Benchmark for Ti2O(PO4)2·2H2O (P-1)

### Volume
| source | value | notes |
|---|---|---|
| DFT (r2SCAN) | 11.07 Å³/atom | calculated |
| r²SCAN+rVV10 | 10.69 Å³/atom | calculated |
| lab | 10.96 Å³/atom | diffraction |